First-principles data

crystal; space group; functional; result; experiment
sodium uranium fluoride Na2UF6; No. 147; r2SCAN+U; maximum sphere-projected spin moment 1.68 μB; -
manganese vanadium fluoride MnVF6; No. 2; r2SCAN+U; maximum sphere-projected spin moment 4.21 μB; -
(NH4)2NaFeF6; No. 225; r2SCAN+U; maximum sphere-projected spin moment 4.07 μB; -
AgPd2F6; P42/mnm; r2SCAN; maximum sphere-projected spin moment 1.24 μB; -
BaCu4VO(PO4)4; No. 90; r2SCAN+U; "maximum sphere-projected spin moment 0.73 μB; energy of the lowest competing magnetic order relative to the lowest altermagnetic order -2.0 meV per magnetic atom"; -
Na4PuO5; I4/m; r2SCAN+U; maximum sphere-projected spin moment 2.05 μB; -
neptunium gold silicide NpAu2Si2; No. 139; r2SCAN; maximum sphere-projected spin moment 3.84 μB; -
Ba2CdNpO6; P21/c; r2SCAN+U; "maximum sphere-projected spin moment 1.06 μB; energy of the lowest competing magnetic order relative to the lowest altermagnetic order -0.2 meV per magnetic atom"; -
FeSn(BO3)2; P-1; r2SCAN+U; maximum sphere-projected spin moment 3.52 μB; -
molybdenum chromium platinum nitride MoCr2PtN; No. 123; r2SCAN; "maximum sphere-projected spin moment 2.19 μB; mean spin-splitting energy over the uppermost 1 eV of the occupied bands 0.205 eV; avg. spin splitting (CBM to CBM + 1 eV) 0.23 eV; largest transport spin polarization 10 %; energy of the lowest competing magnetic order relative to the lowest altermagnetic order 46 meV per magnetic atom"; -
V-Fe-Zn compound VFe2Zn; No. 123; r2SCAN; maximum sphere-projected spin moment 2.41 μB; -
cesium platinum oxide Cs3PtO2; No. 58; r2SCAN+rVV10; "maximum sphere-projected spin moment 0.39 μB; energy of the lowest competing magnetic order relative to the lowest altermagnetic order -1.3 meV per magnetic atom"; -
GaCrSbO6; P42nm; r2SCAN+U; "maximum sphere-projected spin moment 1.75 μB; energy of the lowest competing magnetic order relative to the lowest altermagnetic order -6.7 meV per magnetic atom"; -
MnCr(PO4)2; No. 1; r2SCAN+U; maximum sphere-projected spin moment 3.29 μB; -
Ti2IBr2Cl; No. 31; r2SCAN+U+rVV10; "maximum sphere-projected spin moment 1.57 μB; mean spin-splitting energy over the uppermost 1 eV of the occupied bands 0.001 eV; avg. spin splitting (CBM to CBM + 1 eV) 0.003 eV; energy of the lowest competing magnetic order relative to the lowest altermagnetic order 0.0 meV per magnetic atom"; -
BaCrAsO6; No. 149; r2SCAN+U; maximum sphere-projected spin moment 1.01 μB; -
sodium uranium titanium nitride Na4U3TiN8; No. 5; r2SCAN; maximum sphere-projected spin moment 0.84 μB; -
InCrTeO6; No. 163; r2SCAN+U; maximum sphere-projected spin moment 2.41 μB; -
Ti-Co-Rh-Al compound TiCoRhAl; No. 216; r2SCAN; maximum sphere-projected spin moment 1.37 μB; -
potassium lead neptunium oxide K4PbNp3O12; No. 229; r2SCAN+U; maximum sphere-projected spin moment 0.97 μB; -
CoMo2S4; C2/c; r2SCAN; "maximum sphere-projected spin moment 2.14 μB; energy of the lowest competing magnetic order relative to the lowest altermagnetic order -3.7 meV per magnetic atom"; CoMo2S4 (Cc): ordered moment 2.14 μB (for Co, at a low temperature, by neutron diffraction, on a powder)
CoGeAsO6; No. 15; r2SCAN+U; "maximum sphere-projected spin moment 3.07 μB; mean spin-splitting energy over the uppermost 1 eV of the occupied bands 0.036 eV; avg. spin splitting (CBM to CBM + 1 eV) 0.035 eV; energy of the lowest competing magnetic order relative to the lowest altermagnetic order 11 meV per magnetic atom"; -
calcium iron rhodium oxide Ca2FeRhO6; No. 14; r2SCAN+U; "maximum sphere-projected spin moment 3.86 μB; energy of the lowest competing magnetic order relative to the lowest altermagnetic order -29 meV per magnetic atom"; -
calcium iron oxide Ca2Fe3O8; No. 2; r2SCAN+U; maximum sphere-projected spin moment 3.63 μB; -
Mn-Fe-Ga compound Mn4FeGa; No. 12; r2SCAN; maximum sphere-projected spin moment 3.42 μB; -
potassium silver nickel fluoride KAgNi2F6; No. 123; r2SCAN+U; maximum sphere-projected spin moment 1.72 μB; -
CaRh3Cu2; P6/mmm; r2SCAN; maximum sphere-projected spin moment 0.48 μB; -
copper zinc oxide Cu5ZnO8; No. 216; r2SCAN; maximum sphere-projected spin moment 0.96 μB; -
Mn-Ni-Ga compound MnNi6Ga5; No. 65; r2SCAN; maximum sphere-projected spin moment 3.75 μB; -
TcOCl2; No. 12; r2SCAN+rVV10; maximum sphere-projected spin moment 0.55 μB; -
AgSeS2O8; No. 12; r2SCAN+rVV10; maximum sphere-projected spin moment 0.32 μB; -
calcium iron hafnium nitride CaFeHf2N4; No. 63; r2SCAN; maximum sphere-projected spin moment 2.71 μB; -